YAuOS [Cmme], same cell size and shape as LaAuOS by HSE06 => calculated band-gap energy 1.27 eV
HfOS [P2₁3], under uniaxial strain of +1.5% in the [001] direction by HSE06@PBE => calculated band-gap energy 4.06 eV
2H-NbSe₂, under uniaxial strain of +3% in the [11̄00] direction by HSE06+D3(BJ) => calculated band-gap energy 0.00 eV [measured: unstrained NbSe2 (P63/mmc): band gap 0 eV (a metal, no gap)]
Pt₃AuPd₂Cu₆ [I4mm], +3% biaxial strain parallel to (100), zero out-of-plane strain by GGA-PBEsol => calculated band-gap energy 0.00 eV
SiGe [Pmma] by mBEEF => calculated band-gap energy 0.75 eV [measured: Si0.5Ge0.5 (alloy, amorphous): optical gap 1.43 eV (film, hydrogenated a-Si,Ge:H, about 50 at.% Ge, magnetron sputtered, Tauc plot)]
IrCo₅Ag₂ [Amm2], under uniaxial strain of -1% in the [001] direction by HISS => calculated band-gap energy 0.00 eV
Cs₃KRb₂S₆ [Imm2] by HSE06 => calculated band-gap energy 2.85 eV
Y₂CoWO₆ [R3̄], ferromagnetic by r²SCAN-L => calculated band-gap energy 0.54 eV
Pb₂CdSSe₂ [I4mm], biaxially strained by -0.8% in the (001) plane by rMS-RPBEl => calculated band-gap energy 0.00 eV
TiCr₂RuC₂ [P6₃/mmc] by HSE06 => calculated band-gap energy 0.00 eV
ZnIrF₆ [P3̄1c] by HISS (remark: doubtful) => calculated band-gap energy 3.22 eV
Fr₃Na₂AgSbP [R3m] by HSE06 => calculated band-gap energy 1.03 eV
PbCuAsS₄ [C2] by HSE06 => calculated band-gap energy 0.00 eV
BaScTe₂F [P4/mmm] by HSE06 => calculated band-gap energy 0.95 eV
Mn3PtNi2 [Pmma] by HSE06 => calculated band-gap energy 0.00 eV
CaMgPb₂P₄ [I4̄2m] by CAM-B3LYP => calculated band-gap energy 2.65 eV
Ga₂BPAs₂ [Imm2], biaxially strained by +2% in the (001) plane by SOGGA11-X => calculated band-gap energy 2.73 eV
WTa₂Al₈ [C2/m] by HSE06 => calculated band-gap energy 0.00 eV
RaBi₂O₆ [P3̄1m] by M05 => calculated band-gap energy 3.94 eV
WSn₂PtS₈ [P2/m] by HSE06 => calculated band-gap energy 0.00 eV
AlCo [Pnma] by LDA => calculated band-gap energy 0.00 eV [measured: AlCo (Pm-3m): band gap 0 eV (metallic, no gap)]
CH₆F₆N₃Sb [R3̄m] by HISS => calculated band-gap energy 5.68 eV
C10H6Te2 [P-1], -2.4% biaxial strain in the (001) plane by M06-HF => calculated band-gap energy 7.82 eV
V₃CuN [Pm3̄m] by HSE06 => calculated band-gap energy 0.00 eV
K₃Ba₆SbP₂O₃ [C2/m] by HSE06 => calculated band-gap energy 1.13 eV
rutile-type ZrO₂ by LDA => calculated band-gap energy 3.52 eV [measured: ZrO2 (P21/c): band gap 5.5 eV]
Fe₃AlInSi₃ [P1̄] by r²SCAN => calculated band-gap energy 0.28 eV
Ag₂TeBr₆ [R3̄], R3 ordering, 33% unlike pairs by rev-vdW-DF2 => calculated band-gap energy 0.00 eV
TiAu4 [I4/m], -1.5% uniaxial strain along [110] by HSE06 => calculated band-gap energy 0.00 eV
Ca2Pd2GaSn3 [Cm], at 0.5 GPa by HSE06 => calculated band-gap energy 0.00 eV
In3Ga3S2Te4 [Cm] by HSE06+D3(BJ) => calculated band-gap energy 1.52 eV
HfTiTe4 [P-1] by HSE06+D3(BJ) => calculated band-gap energy 0.00 eV